Simulation summary

At the PET-OMAD-S (machine-learned potential) level, W$_2$Si$_3$C$_5$ in R3m, #160 shows an average volume per atom of 11 Å3/atom.
At the r2SCAN level, In$_3$Na$_2$Br$_2$Cl$_3$ in Cm, #8 shows an average volume per atom of 30 Å3/atom.
According to PET-OMAD-S (machine-learned potential), dolomite MgCaC$_2$O$_6$ in R-3, #148 (+1.5% axial strain in the [0001] direction) has an average volume per atom of 11 Å3/atom. When unstrained MgCaC2O6 (R-3) is measured, the volume is 10.67 Å³/atom (297 K, diffraction).
According to LDA, wurtzite cadmium(II) selenide has an average volume per atom of 27 Å3/atom. Experimentally, it has a volume of 28.05 Å³/atom (diffraction).
According to PET-OMat-S (machine-learned potential), Sn$_5$SrTe$_6$ in C2/m, #12 has an average volume per atom of 34 Å3/atom.
At the LDA level, B$_2$Cl$_3$I$_3$ in Pm, #6 (under 4.5 GPa pressure) shows an average volume per atom of 24 Å3/atom.
According to PET-OMat-S (machine-learned potential), Fe$_2$LaGe in R-3m, #166 has an average volume per atom of 19 Å3/atom.
According to PBEsol, SnBaS$_2$ in Pm, #6 has an average volume per atom of 27 Å3/atom. Experiment gives SnBaS2 (P21/c) a volume of 28.57 Å³/atom (diffraction).